DFT results

## EuC2 (C2/c)
hybrid DFT (HSE06) results
max. atomic spin moment ms: 6.867 μ_B

## BaLa2FeO6 (R-3)
DFT (LDA) results
max. atomic spin moment ms: 1.647 μ_B

## BiFeO3 (R-3c)
DFT (r2SCAN) results
max. atomic spin moment ms: 4.148 μ_B
optical transition energy (median): 4.637 eV
expt.: BiFeO3 (R3c): ordered moment = 3.8 μB (for Fe, approximate)

## PbCuPt2O6 (Cmmm)
HSE03 results
max. atomic spin moment ms: 0.654 μ_B

## Li2MnZrSe4 (P2/m), AFM, alternating (010) planes
SOGGA results
max. atomic spin moment ms: 4.184 μ_B

## VCu3 (Pm-3m)
DFT (LDA) results
max. atomic spin moment ms: 1.931 μ_B

## CsTmS2 (R-3m), +2% (0001) biaxial strain
r2SCANh results
max. atomic spin moment ms: 1.822 μ_B

## Cs2CuMnI5Cl (Fmm2), magnetic configuration: parallel
BEEF-vdW results
max. atomic spin moment ms: 3.957 μ_B

## ilmenite NiTiO3 (R-3), -1% uniaxial strain along [0001]
DFT (PBEsol) results
max. atomic spin moment ms: 1.483 μ_B
energy difference ΔE with respect to the unstrained lattice: 0.679 meV per atom
uniaxial stress σ (positive in tension): -2.048 GPa
expt.: unstrained NiTiO3 (R-3): ordered moment = 2.25 μB (powder, for Ni, neutron diffraction)

## Co2CrGaO6 (R3), (0001) biaxial strain, ε∥ = +1.6%, ε⊥ = 0
DFT (PBEsol) results
max. atomic spin moment ms: 2.563 μ_B
optical transition energy (median): 1.282 eV
energy difference ΔE with respect to the unstrained lattice: 7.601 meV per atom
average in-plane stress (tensile positive): 8.725 GPa

## EuHCl (P4/nmm), under uniaxial strain of -0.5% in the [110] direction
PBE0 results
max. atomic spin moment ms: 6.813 μ_B

## C10H10FeN4O10 (P-1), at 1.5 GPa
B3LYP results
max. atomic spin moment ms: 3.571 μ_B

## MoBr4 (C2/m), +0.8% uniaxial strain along [001]
r2SCAN+rVV10 results
max. atomic spin moment ms: 0.828 μ_B

## NdPd2Sn2 (I4/mmm), -3% uniaxial strain along [100], other dimensions held
hybrid DFT (HSE06) results
max. atomic spin moment ms: 3.084 μ_B

## H8Mn3P2O12 (P21/c)
hybrid DFT (HSE06) results
remark: not the ground state
max. atomic spin moment ms: 4.455 μ_B

## CoB2PbO6 (R-3)
DFT (PBEsol) results
remark: doubtful: the run may have ended in a false, metastable or unconverged electronic or spin state
max. atomic spin moment ms: 2.613 μ_B